{"formula": "ZrMn5O8", "sg": "C2221", "xc": "hybrid DFT (HSE06)", "calculated energy band gap [eV]": 1.5}
{"formula": "Ba2K2SCl4", "sg": "I4/mmm", "xc": "DFT (r2SCAN)", "E_f [eV/atom]": -2.3}
{"formula": "IrAsS3", "sg": "P63mc", "xc": "r²SCAN+rVV10", "E_f [eV/atom]": -0.2}
{"formula": "IrRu2O5", "sg": "P4/m", "xc": "DFT (r2SCAN)", "maximum local moment m_max [μB]": 0.85, "saturation magnetization [T]": 0.06, "modulus of the electron spin polarization P(EF) [%]": 9, "energy advantage of parallel spin alignment over the best alternative arrangement [meV per magnetic atom]": -35}
{"formula": "Ir2BaO5", "sg": "P-1", "xc": "r²SCANh", "volume [Å^3/atom]": 15}
{"formula": "Ru3Co", "sg": "P-6m2", "xc": "DFT (r2SCAN)", "modulus of rigidity [GPa]": 161, "tensile modulus [GPa]": 408}
{"formula": "Sc2Ge", "sg": "I4/mmm", "xc": "DFT (r2SCAN)", "E_f [eV/atom]": -0.8}
{"formula": "V4As3", "sg": "Cmcm", "xc": "DFT-PBEsol", "volume [Å^3/atom]": 14, "expt.": "V4As3 (C2/m): volume = 15.09 Å³/atom (diffraction)"}